First-principles data

formula & space group & system & measured & functional & remark & result \\
\hline
ZnScBi & P4/nmm, No. 129 & - & - & MACE-MPA-0 (machine-learned potential) & doubtful: it relaxed to a cell whose proportions differ from the given one's by over 8% & formation energy from the elements -0.32 eV per atom \\
Cd3ZnS3Se & R3m & - & - & PET-OMat-S (machine-learned potential) & - & formation energy from the elements -0.48 eV per atom \\
TaCr2C2 & R-3m, No. 166 & - & - & MACE-MPA-0 (machine-learned potential) & - & minimum optical phonon frequency ω_min at the Γ point (imaginary modes negative) 168.1 cm⁻¹ \\
ZnPo & F-43m & - & volume 31.39 Å³/atom (diffraction) & DFT (LDA) & - & atomic volume 30.8 Å³ per atom \\
Cr4VSe8 & P-3m1, No. 164 & - & - & SevenNet-l3i5 (machine-learned potential) & - & minimum optical phonon frequency ω_min at the Γ point (imaginary modes negative) -89.05 cm⁻¹ \\
Cs3RbSe2 & Ibam & - & - & DFT (PBEsol) & - & total-energy difference E − E(ordered P-4m2) -2.759 meV atom⁻¹ \\
Ge7SiC4 & P3m1 & - & - & SCAN & - & DOS near E_F (about ±0.4 eV) 0.167 states/eV per atom \\
CsPbI3 & Cmcm, No. 63 & at the lattice parameters of TlPbI3 & - & HSE06@PBE & - & calculated smallest direct gap 2.871 eV \\
PdFe2Te4 & C2/m, No. 12 & ++−− spin pattern & - & SOGGA11 & - & max. atomic spin moment m_s 0.791 μ_B; ΔE vs. the FM-start solution 25.03 meV per Fe atom \\
ordered NiMoSi1.5Ge0.5 & P4mm, No. 99 & - & - & DFT (r2SCAN) & doubtful: a label or description may not fit the structure that was computed & Ni-site bond distance averaged over the first neighbor shell 2.614 angstrom \\
Mg3MoN4 & Pmn21 & - & - & hybrid DFT (HSE06) & - & calculated smallest direct gap 4.414 eV \\
CsSrBi & P4/nmm & at 3 GPa & - & DFT (r2SCAN) & - & threshold energy for strong absorption (10 per micrometer) 2.234 eV; 589 nm reflectivity 30.01 %; refractive index at 589 nm 3.392; k at 589 nm 0.306; refractive index at 193 nm 1.149; k at 193 nm 1.225 \\
CuBeSe2 & I-42d, No. 122 & ε_[110] = -0.5%, uniaxial & - & PBEsol+DMFT & - & largest lasting magnetic moment of any d shell in the paramagnetic regime 0.034 μ_B; largest instantaneous d-shell magnetic moment 0.453 μ_B; effective mass enhancement 1.019 \\
NbMoCo6 & P4/mmm, No. 123 & - & - & r²SCAN+rVV10 & - & formation energy from the elements 0.07 eV per atom \\
FeSi2 & Fm-3m & - & FeSi2 (Cmce): formation enthalpy -81.2 kJ/mol, or -0.281 eV/atom (298 K) & SCAN & - & formation energy from the elements -0.08 eV per atom \\
ScPdLiAl & I-4m2 & - & - & BLYP & - & formation energy from the elements -0.71 eV per atom \\
NbAgGe2 & P4/nmm, No. 129 & - & - & hybrid DFT (HSE06) & - & DOS near E_F (about ±0.2 eV) 0.273 states/eV per atom \\
YGaAl2N4 & C2/m, No. 12 & - & - & DD-PBE0 & - & calculated energy gap 2.86 eV \\
Mn3Fe2Co2 & Cm, No. 8 & - & - & DFT (PBEsol) & - & formation energy from the elements 0.10 eV per atom \\
Hf2ZnC & P63/mmc & - & - & PET-OMat-S (machine-learned potential) & - & bulk modulus B_0 121 GPa \\
ordered AlAs0.25Sb0.75 & I-42m, No. 121 & - & - & vdW-DF-C09 & - & average electron effective mass 0.18 m0 \\
CsAlSe2 & C2/c, No. 15 & at the lattice parameters of CsGaSe2 & - & hybrid DFT (HSE06) & - & calculated energy gap 3.75 eV \\
In2AgAu3Sn3 & P3m1, No. 156 & strained +4.5% in shear between [11-20] and [0001] & - & DFT (r2SCAN) & doubtful & DOS near E_F (about ±0.2 eV) 0.295 states/eV per atom \\
AlBrF & P-1, No. 2 & - & - & HSE06+D3(BJ) & - & calculated energy gap 4.13 eV \\